- intermetallic TaMoCo4 (F-43m): MACE-MPA-0 (machine-learned potential) lowest Γ-point phonon frequency excluding acoustic modes (imaginary reported as negative) 54.37 cm⁻¹
- Cu4SnSiO8 (F-43m): GGA-PBE electronic DOS in a window of about ±0.4 eV centered on the Fermi energy 0.580 states/eV per atom, degree of spin polarisation around EF -80.70 %, largest local spin magnetic moment μ_spin 0.602 Bohr magnetons
- HgZnSSe (R3m), uniaxial strain ∥ [0001]: -3.6%, transverse dimensions constant: PET-OMAD-S (machine-learned potential) (remark: without LO-TO splitting) ω_max(Γ) 287 cm⁻¹
- In3GaAs2Sb2 (R3m), uniaxially strained by -1% along [11-20]: PET-OMat-S (machine-learned potential) cell volume per atom 31.3 Å³/atom
- WMoSi4 (P2), +4.5% uniaxial strain along [100]: GGA-PBEsol length of lattice vector a 4.780 Å, unit cell dimension b 6.507 Å, cell parameter along the c axis 7.907 Å, volumetric mass density 7.943 g/cm³, mean nearest-neighbour (NN) spacing 2.541 Å, shortest Si–neighbor distance in the first coordination shell 2.529 Å
- WMoO6 (tungsten molybdenum oxide) (P4/n), uniaxially strained by -2% along [100]: GGA-PBEsol strain energy Es 2.766 meV atom⁻¹, longitudinal stress in uniaxial tension (+) or compression (−) -3.055 GPa
- HfTiO4 (P-4m2), at 6 GPa: r²SCAN cell volume per atom 10.1 Å³/atom
- Y4Mn9O17 (yttrium manganese oxide) (P1): PBE+U cell volume per atom 12.6 Å³/atom
- LiZnN (lithium zinc nitride) (F-43m): HSE06@PBE calculated Eg^dir 1.923 eV [expt.: band gap = 1.98 eV (photoacoustic spectroscopy)]
- ScAlN2 (scandium aluminum nitride) (P4/mmm): GW (G0W0 from PBE) calculated energy gap 1.71 eV
- Ta3RuC2 (tantalum ruthenium carbide) (P6_3/mmc): GGA-PBEsol cell volume per atom 12.7 Å³/atom
- ScInO3 (R32), +1% biaxial strain in the (0001) plane: GGA-PBE cell volume per atom 12.8 Å³/atom